We ran PET-OMat-S (machine-learned potential) on Fe3CoB4 (Pm, #6) (+1% uniaxial strain along [001]) and found that its volume is 7.9 Å³/atom.

When unstrained Se (P3221) is measured, the volume is 27.10 Å³/atom (diffraction). We ran SevenNet-0+D3(BJ) (machine-learned potential) on trigonal elemental selenium (+2% biaxial strain in the (11-20) plane) and found that its volume is 26.6 Å³/atom.

We ran r2SCAN on CdIn2HfO6 (P-6m2, #187) and found that its volume is 13.9 Å³/atom.

When YSc2N3 (P-3m1, #164) is calculated with LDA, the volume is 11.9 Å³/atom.